Ti₄H₃ in I-43d by r2SCAN => maximum local magnetic moment 0.45 Bohr magnetons, volume magnetization μ0M 0.00 T, magnitude of the spin polarization at the Fermi level 0.0 %, energy of the lowest non-ferromagnetic order relative to the ferromagnetic state -6 meV per magnetic atom
Li₉Cr₂F₁₅ in P-1 by r2SCAN+U (remark: the magnetic order is undecided) => maximum local magnetic moment 2.41 Bohr magnetons, volume magnetization μ0M 0.29 T
ScMnCo₃Si in P3m1 by r2SCAN => maximum local magnetic moment 3.13 Bohr magnetons, volume magnetization μ0M 0.80 T, magnitude of the spin polarization at the Fermi level 100 %, energy of the lowest non-ferromagnetic order relative to the ferromagnetic state 38.5 meV per magnetic atom
Pt₇Cu₂AgAlO₂ in R3m by r2SCAN+rVV10 (remark: the magnetic order is undecided) => maximum local magnetic moment 0.08 Bohr magnetons, volume magnetization μ0M 0.01 T, magnitude of the spin polarization at the Fermi level 3 %, energy of the lowest non-ferromagnetic order relative to the ferromagnetic state 0.0 meV per magnetic atom
CrOBr in Pmmn by r2SCAN+U+rVV10 (remark: the magnetic order is undecided) => maximum local magnetic moment 2.47 Bohr magnetons, volume magnetization μ0M 0.67 T, energy of the lowest non-ferromagnetic order relative to the ferromagnetic state 0.0 meV per magnetic atom
Lu5YNiCu3 in P4mm by r2SCAN (remark: the magnetic order is undecided) => maximum local magnetic moment 0.18 Bohr magnetons, energy of the lowest non-ferromagnetic order relative to the ferromagnetic state -1.1 meV per magnetic atom
CrPS₄ in C2/m by r2SCAN+rVV10 => maximum local magnetic moment 2.72 Bohr magnetons, volume magnetization μ0M 0.00 T, energy of the lowest non-ferromagnetic order relative to the ferromagnetic state -1 meV per magnetic atom [experimental value: ordered moment = 2.8 μB (for Cr, give or take 0.1, at 3 K, by neutron diffraction, on a powder)]
CsCl-type CoBe by r2SCAN (remark: the magnetic order is undecided) => maximum local magnetic moment 0.51 Bohr magnetons, volume magnetization μ0M 0.31 T, magnitude of the spin polarization at the Fermi level 64 %, energy of the lowest non-ferromagnetic order relative to the ferromagnetic state 3 meV per magnetic atom
Ti₃Ta₂S₇ in P3m1 by r2SCAN+D4 (remark: the magnetic order is undecided) => maximum local magnetic moment 0.51 Bohr magnetons, volume magnetization μ0M 0.11 T, magnitude of the spin polarization at the Fermi level 1 %, energy of the lowest non-ferromagnetic order relative to the ferromagnetic state 0.0 meV per magnetic atom
TiH₂ in P-62m by r2SCAN (remark: the magnetic order is undecided) => maximum local magnetic moment 0.22 Bohr magnetons, volume magnetization μ0M 0.15 T, magnitude of the spin polarization at the Fermi level 11 %, energy of the lowest non-ferromagnetic order relative to the ferromagnetic state 4 meV per magnetic atom
Li₃Rh₂ in I4/mmm by r2SCAN (remark: the magnetic order is undecided) => maximum local magnetic moment 0.73 Bohr magnetons, volume magnetization μ0M 0.26 T, magnitude of the spin polarization at the Fermi level 53 %, energy of the lowest non-ferromagnetic order relative to the ferromagnetic state 4 meV per magnetic atom
LiCoAl₂ in Fm-3m by r2SCAN => maximum local magnetic moment 0.45 Bohr magnetons, volume magnetization μ0M 0.00 T, magnitude of the spin polarization at the Fermi level 0.0 %, energy of the lowest non-ferromagnetic order relative to the ferromagnetic state -6 meV per magnetic atom
ThMoB4 in Cmmm by r2SCAN (remark: the magnetic order is undecided) => maximum local magnetic moment 0.21 Bohr magnetons, volume magnetization μ0M 0.06 T, magnitude of the spin polarization at the Fermi level 15 %, energy of the lowest non-ferromagnetic order relative to the ferromagnetic state -1 meV per magnetic atom
monoclinic CuF₂ by r2SCAN => maximum local magnetic moment 0.74 Bohr magnetons, volume magnetization μ0M 0.00 T, energy of the lowest non-ferromagnetic order relative to the ferromagnetic state -27 meV per magnetic atom [experimental value: ordered moment = 0.75 μB (for Cu, at 1.9 K, by neutron diffraction, on a powder)]
LiSr2RhH6 in Fm-3m by r2SCAN => maximum local magnetic moment 0.51 Bohr magnetons, volume magnetization μ0M 0.00 T, magnitude of the spin polarization at the Fermi level 0.0 %, energy of the lowest non-ferromagnetic order relative to the ferromagnetic state -30.5 meV per magnetic atom
Ba₂Rh₂I in P6₃/mmc by r2SCAN (remark: the magnetic order is undecided) => maximum local magnetic moment 0.59 Bohr magnetons, volume magnetization μ0M 0.08 T, magnitude of the spin polarization at the Fermi level 88 %, energy of the lowest non-ferromagnetic order relative to the ferromagnetic state 0.0 meV per magnetic atom
Sr₂Ir₃Pt in R-3m by r2SCAN => maximum local magnetic moment 0.25 Bohr magnetons, volume magnetization μ0M 0.07 T, magnitude of the spin polarization at the Fermi level 7 %, energy of the lowest non-ferromagnetic order relative to the ferromagnetic state 5 meV per magnetic atom
PaUCo₂ in Pmma by r2SCAN (remark: the magnetic order is undecided) => maximum local magnetic moment 1.79 Bohr magnetons, volume magnetization μ0M 0.32 T, magnitude of the spin polarization at the Fermi level 36 %, energy of the lowest non-ferromagnetic order relative to the ferromagnetic state 0.0 meV per magnetic atom
La2Zn2I in R-3m by r2SCAN => maximum local magnetic moment 0.16 Bohr magnetons, volume magnetization μ0M 0.00 T, magnitude of the spin polarization at the Fermi level 0.0 %, energy of the lowest non-ferromagnetic order relative to the ferromagnetic state -4 meV per magnetic atom
antiperovskite Ti₃TlN by r2SCAN+rVV10 => maximum local magnetic moment 0.46 Bohr magnetons, volume magnetization μ0M 0.00 T, magnitude of the spin polarization at the Fermi level 0.0 %, energy of the lowest non-ferromagnetic order relative to the ferromagnetic state -13.5 meV per magnetic atom
Sm3ZnC in Pm-3m by r2SCAN (remark: 4f moments left out) => maximum local magnetic moment 0.13 Bohr magnetons, volume magnetization μ0M 0.05 T, magnitude of the spin polarization at the Fermi level 24 %, energy of the lowest non-ferromagnetic order relative to the ferromagnetic state 5 meV per magnetic atom
ZrTi₆Nb in R3m by r2SCAN => maximum local magnetic moment 1.03 Bohr magnetons, volume magnetization μ0M 0.00 T, magnitude of the spin polarization at the Fermi level 0.0 %
YScSn in Pnma by r2SCAN => maximum local magnetic moment 0.62 Bohr magnetons, volume magnetization μ0M 0.27 T, magnitude of the spin polarization at the Fermi level 5 %, energy of the lowest non-ferromagnetic order relative to the ferromagnetic state 34.2 meV per magnetic atom